Simulation summary

crystal & symmetry & system & measured & method & remark & result \\
\hline
BeSnN2 & Pna21 & at 600 K & - & DFT (r2SCAN) & - & lattice thermal conductivity along the a axis 6.9 W/m·K; b-axis lattice thermal conductivity 8.4 W/m·K; lattice part of the thermal conductivity along c 8.5 W/m·K \\
GaRhF6 & R-3 & - & - & DFT (r2SCAN) & - & average on-site IFC (Ga) 341 N/m; average on-site IFC (Rh) 578 N/m; average on-site IFC (F) 166 N/m \\
AgGaS2 & Pna21 & - & AgGaS2 (I-42d): bulk modulus = 60 GPa (give or take 8, by high-pressure x-ray diffraction) & DFT (r2SCAN) & - & pressure coefficient dω/dp of the highest optical phonon 6.6 cm-1/GPa; Gruneisen parameter of the highest phonon mode 1.18; minimum mode Grüneisen parameter for frequencies at or above 50 cm-1 -0.2; bulk modulus 67 GPa \\
NiSnO3 & R3c & at 600 K & - & r2SCAN+U & - & lattice thermal conductivity 8.7 W/m·K; monoisotopic lattice thermal conductivity 8.8 W/m·K; lattice thermal conductivity at a crystallite size of 100 nm 5.4 W/m·K; lattice thermal diffusivity 2.5 mm²/s; volumetric heat capacity at constant volume 3.49 MJ/(m³ K); heat-capacity-weighted mean anharmonic linewidth relative to frequency (%) 2.7 \\
AsBiMn2O6 & #62 & - & - & r2SCAN+U & has imaginary modes; without LO-TO splitting & highest phonon wavenumber at q = 0 (without LO–TO splitting) 900 cm^-1 \\
CdMg2Se2Te & #36 & holes & - & HSE06+SOC & - & Seebeck coefficient at 300 K and a carrier concentration of 1e+18 cm⁻³ 558 uV/K; Seebeck coefficient at 300 K and a carrier concentration of 1e+19 cm⁻³ 364 uV/K; Seebeck coefficient at 300 K and a carrier concentration of 1e+20 cm⁻³ 192 uV/K; Seebeck coefficient at 300 K and a carrier concentration of 1e+21 cm⁻³ 62 uV/K \\
Lu5O24Y11 & #1 & - & - & DFT (r2SCAN) & signs depend on the cell's orientation & r11 Pockels coefficient -0.04 pm/V; r13 Pockels coefficient -0.03 pm/V; r43 Pockels coefficient -0.03 pm/V; r42 Pockels coefficient -0.03 pm/V; r12 Pockels coefficient 0.02 pm/V; r23 Pockels coefficient 0.02 pm/V \\
Cu2S3SeSnZn & #1 & - & - & DFT (r2SCAN) & - & rms displacement of S along the a axis at 298 K 0.097 Å; rms displacement of S along the b axis at 298 K 0.097 Å; square root of the c-axis mean-square displacement (MSD) of S at 298 K 0.097 Å \\